Computed values

DFT (PBEsol) predicts that B2CoMn (Pmn21) (+1% uniaxial deformation along [100], cell otherwise fixed) has a net moment of 0.47 μB/atom. In the lab, unstrained Co0.5Mn0.5B (alloy, Pnma) shows a saturation moment per atom of 0.4245 μB (VSM).

revPBE gives NiPdPt2 (Pmmm) a net moment of 0.43 μB/atom.

DFT (PBEsol) gives CoGaRe2 (Fm-3m) a net moment of 0.29 μB/atom.

DFT (PBE) gives L10 GaMn (P4/mmm) (under biaxial strain of +1.5% in the (001) plane, other dimensions fixed) a net moment of 1.26 μB/atom.

WC gives cubic Cl6K2Re a net moment of 0.33 μB/atom.

DFT (PBE) predicts that Fe2NiPt (P2/m) (under uniaxial strain of +1.5% in the [010] direction) has a net moment of 1.62 μB/atom.

DFT (PBE) gives Co4MnNi3 (P-4m2) a net moment of 1.44 μB/atom.

BLYP gives MgO6ReSr2 (Fm-3m) (remark: doubtful: the smearing may have much effect on the result) a net moment of 0.08 μB/atom.